DFT results

YIr (P63/mmc) by HSE03 (remark: doubtful: it relaxed to a cell whose proportions differ from the given one's by over 8%) → volume 22.4 Å3/atom [expt.: YIr (Pm-3m): volume 19.65 Å³/atom (diffraction)]
CaPtP (No. 194) by PET-OMat-S (machine-learned potential) → formation energy from the elements -1.12 eV per atom
HfZrS3Te (P3m1), +1.5% biaxial strain in the (0001) plane by LAK → density of states within about 0.2 eV of the Fermi energy 0.171 states/eV per atom
LaPtSn2Si (No. 107) by HSE06 → lowest zone-center optical phonon frequency (negative if imaginary) 69.49 cm-1
ZnSe (No. 87) by Stillinger-Weber (force field) → volume 30.4 Å3/atom [expt.: ZnSe (F-43m): volume 22.55 Å³/atom (diffraction)]
WHfTaC3 (No. 44) by PBEsol → isotropic aggregate VP 6.502 km s⁻¹, aggregate shear-wave velocity VS 3.853 km s⁻¹, θD from elastic constants 570.8 K
Pd2Te2I3Br (No. 6) by PBEsol → density of states within about 0.4 eV of the Fermi energy 0.213 states/eV per atom
ScZrRuPt (F-43m), +2% biaxial strain in the (001) plane by LDA → lowest zone-center optical phonon frequency (negative if imaginary) 115.3 cm-1
AlB2N3 (No. 36), at 12 GPa by PBEsol → volume 6.9 Å3/atom
BaSi2 (No. 194), on the lattice of SrSi2 by r²SCAN → c-axis resistivity scaling figure of merit (ρ0λ) 24.69 10⁻¹⁶ Ω m²
Li2YSbTe2Se2 (No. 10) by r2SCAN+D3(BJ)-ATM → harmonic average of the effective mass of holes over crystal directions 0.273 m0
Tl4As3Bi (No. 38) by PBEsol → calculated density 7.940 g/cm^3, average distance from each atom to its closest neighbor 2.732 Å, cell parameter a 4.466 Å, lattice parameter b 9.058 Å, unit-cell edge length c 12.94 Å, mean bond length between the Tl site and its 4 nearest neighbours 2.773 Å